First-principles data

Q: What does MACE-MPA-0 (machine-learned potential) give for Sr3Ga3Ge2TaO14 [#150] (biaxial ε_∥ = +3%, (0001) plane)?
A: The mean atomic volume is 15 A^3/atom.

Q: What does DFT (r2SCAN) give for Sc2Se3 [#70] (-1.5% [001] uniaxial strain)?
A: The mean atomic volume is 24 A^3/atom.

Task: estimate the DFT-PBEsol result for NiAg6 [#166].
Answer: mean atomic volume 16 A^3/atom

Q: What does DFT-PBEsol give for Fe3Co3Ni [I4mm] (-2.4% biaxial strain in the (110) plane)?
A: The mean atomic volume is 11 A^3/atom.

Q: What does rVV10 give for Ge2Sn3ZnO6 [P4mm] (at 2 GPa)?
A: The mean atomic volume is 16 A^3/atom.

Task: estimate the MACE-MPA-0 (machine-learned potential) result for YPtSiGe [Cm].
Answer: mean atomic volume 19 A^3/atom

Task: estimate the rev-vdW-DF2 result for ZrTeSe2 [#6].
Answer: mean atomic volume 25 A^3/atom

Task: estimate the DFT (r2SCAN) result for BaEr2NiO5 [#71].
Answer: mean atomic volume 13 A^3/atom
As measured, BaEr2NiO5 (Immm) has a volume of 13.53 Å³/atom (diffraction).